crystal & space group & case & experiment & functional & remark & result \\
\hline
RuCoNi2 & Cc & +2.4% uniaxial strain along [100] & - & DFT (PBE) & - & maximum first-shell Co–neighbour separation r_max 2.656 Å; mean transverse normal strain -0.649 % \\
NiTi martensite & - & -1.5% (010) biaxial strain & - & DFT (r2SCAN) & - & D(E) averaged from about 0.2 eV below to about 0.2 eV above EF 0.489 states/eV per atom; average Fermi velocity 2.430 10⁵ m/s; energy difference ΔE with respect to the unstrained lattice 3.509 meV/atom; half-trace of the in-plane stress tensor (compression negative) -3.106 GPa \\
Y2GaN3 & P-3m1, #164 & at 10 gigapascals & - & DFT (PBEsol) & - & elastic constant C33 378.5 GPa; elastic constant C44 100.3 GPa \\
Cd3S2Se & P3m1, #156 & -3% (10-10) biaxial strain & - & DFT (PBEsol) & - & electron effective mass m* 0.10 m0 \\
Al4AsP3 & P-43m, #215 & - & - & B3PW91 & - & computed Eg (direct) 2.513 eV \\
HfZr2Nb2N5 & Cm, #8 & - & - & PET-MAD-S 1.6 (machine-learned potential) & without LO-TO splitting & highest Γ-point phonon frequency 544 1/cm \\
MgZnSe2 & P3m1 & P3m1 order with 50% unlike pairs & - & DFT (LDA) & - & cell parameter a 4.041 Å; lattice constant c 26.62 Å; density 4.370 g/cc; average nearest-neighbor distance ⟨dNN⟩ 2.449 Å \\
Sb2Se2Te & R3m, #160 & -1.5% (0001) biaxial strain & unstrained Sb2Se2Te (R3m): volume 28.79 Å³/atom (diffraction) & PBE+D3(BJ) & - & cell volume per atom 27.5 Å3/atom \\
InAlPAs & Pmm2, #25 & - & - & WC & - & computed band gap 0.80 eV \\
Sc2Fe2N3Cl3 & P-6m2, #187 & - & - & HSEsol & not the ground state & computed band gap 0.00 eV \\
rock salt TiN & Fm-3m, #225 & - & volume 9.49 Å³/atom (diffraction) & DFT (PBE) & - & cell volume per atom 9.6 Å3/atom \\
TaNbC2 & P4/mmm & - & - & DFT (PBE) & - & cell volume per atom 11.2 Å3/atom \\
GeCSi2O8 & P3, #143 & at 10 gigapascals & - & DFT (r2SCAN) & - & electron effective mass m* 0.70 m0 \\
LaYN2 & P4/mmm & - & - & DFT (LDA) & - & ΔEf -1.76 eV atom⁻¹ \\
InS & - & freestanding sheet, -1.6% in-plane uniaxial strain perpendicular to the shortest lattice vector & - & PBE+D2 & - & EA 4.61 eV \\
SbTaCl8 & P2, #3 & - & - & revPBE & doubtful & electron effective mass m* 2.41 m0 \\
BaGaBO3F2 & P63/m & - & - & DFT (PBEsol) & - & mh* (harmonic average over directions) 2.737 m0 \\
YGaN2 & P3m1 & - & - & MACE-MPA-0 (machine-learned potential) & - & cell volume per atom 15.3 Å3/atom \\
La2O2Te & I4/mmm, #139 & -1% (001) biaxial strain & - & PET-OMat-S (machine-learned potential) & - & energy difference ΔE with respect to the unstrained lattice 2.039 meV/atom; half-trace of the in-plane stress tensor (compression negative) -1.514 GPa \\
TaWS3Se & P3m1 & - & - & LAK & doubtful: it includes the strain energy of another functional's geometry & ΔEf -0.90 eV atom⁻¹ \\
ZnSiN2 & R3m & -0.75% uniaxial strain along [11-20] & - & PET-OMAD-S (machine-learned potential) & - & minimum optical phonon frequency ω_min at the Γ point (imaginary modes negative) 156.0 1/cm \\
MgAl3 & Cmmm & -1.5% biaxial strain in the (001) plane & - & MEAM (force field) & - & cell volume per atom 17.9 Å3/atom \\
BaGeO3 & R32 & - & - & DFT (PBE) & doubtful & computed band gap 0.86 eV \\
Nb3Cr3Ga2 & Pmm2, #25 & - & - & DFT (r2SCAN) & doubtful & D(E) averaged from about 0.2 eV below to about 0.2 eV above EF 0.690 states/eV per atom; DOS spin polarization near EF 10.29 %; largest atomic spin magnetic moment 2.359 μB \\